First-principles data

AgLiHgSiS4 [I-4], in the AgLiHgSiSe4 lattice; HSE06; calculated smallest valence-to-conduction band gap at the same k-point 1.991 eV
InScO3 [R3c]; DD-r2SCANH; calculated smallest valence-to-conduction band gap at the same k-point 5.165 eV
CuHg2AlSe4 [I-4]; B1WC; calculated smallest valence-to-conduction band gap at the same k-point 0.715 eV
ZrCl3Br [Pmn21]; HSE06+D3(BJ); calculated smallest valence-to-conduction band gap at the same k-point 5.127 eV
Lu2C3N6 [R32], (10-10) biaxial strain, ε = +2.25%; PBEsol; calculated smallest valence-to-conduction band gap at the same k-point 3.523 eV
InAlSe3 [R3c]; HSE06; calculated smallest valence-to-conduction band gap at the same k-point 1.125 eV
tetragonal scheelite BiVO4, (001) biaxial strain, ε = -2%; DD-r2SCANH; calculated smallest valence-to-conduction band gap at the same k-point 3.571 eV
Ag2HgGeSe2Te2 [Fmm2], -3% axial strain in the [100] direction; HSE06; calculated smallest valence-to-conduction band gap at the same k-point 0.262 eV; strain energy per atom 3.013 meV atom⁻¹; applied uniaxial stress (σ > 0 for tension) -1.111 GPa
NaBiHf2O6 [Imm2]; GW (G0W0@r2SCAN); calculated smallest valence-to-conduction band gap at the same k-point 4.720 eV
ZrSi5N8 [R-3m], in the ZrGe5N8 lattice; HSE06; calculated smallest valence-to-conduction band gap at the same k-point 2.250 eV
Sn3GeO8 [Pmmm]; r2SCAN+rVV10; calculated smallest valence-to-conduction band gap at the same k-point 1.642 eV
ZnAlSiN3 [P21]; evGW0@r2SCAN; calculated smallest valence-to-conduction band gap at the same k-point 5.817 eV
Ga2Al4PNAs4 [Cm], +1.5% shear strain between [001] and [010]; HSE06; calculated smallest valence-to-conduction band gap at the same k-point 1.068 eV; strain energy per atom 0.790 meV atom⁻¹; shearing stress (τ) 0.845 GPa
AgCuHgSnS4 [I-4], (100) biaxial strain, ε = +1%; HSE06; calculated smallest valence-to-conduction band gap at the same k-point 0.803 eV; strain energy per atom 0.796 meV atom⁻¹; mean in-plane stress σ∥ (positive = tensile) 0.561 GPa
Sc2Se2Te [Immm], pressure: 2 GPa; CAM-B3LYP; calculated smallest valence-to-conduction band gap at the same k-point 4.707 eV
Sc2ZnGeN4 [I-4]; HISS; calculated smallest valence-to-conduction band gap at the same k-point 4.785 eV
luzonite-type In0.25Ga0.75P; PBEsol0; calculated smallest valence-to-conduction band gap at the same k-point 2.707 eV
Rb2AsOF5 [I4mm], (110) biaxial strain, ε = -1%; HISS; calculated smallest valence-to-conduction band gap at the same k-point 6.508 eV
NaLi2LaSb2 [P-3m1]; HSE06; calculated smallest valence-to-conduction band gap at the same k-point 1.367 eV
YScO3 [Pnma]; WC; calculated smallest valence-to-conduction band gap at the same k-point 4.529 eV
Se [C2/m]; LC-ωPBE; calculated smallest valence-to-conduction band gap at the same k-point 5.420 eV; vs measured: Se (P3221): smallest direct gap 1.95 eV (at an unstated temperature)
Ca2AlTaO6 [R-3]; LDA; calculated smallest valence-to-conduction band gap at the same k-point 4.213 eV
BSiSbN4 [R3], in the BSiPN4 lattice; TM; calculated smallest valence-to-conduction band gap at the same k-point 3.660 eV
ordered In0.5Al0.5Sb0.25As0.75 [P-4m2], +1.5% axial strain in the [001] direction; PBEsol; calculated smallest valence-to-conduction band gap at the same k-point 0.213 eV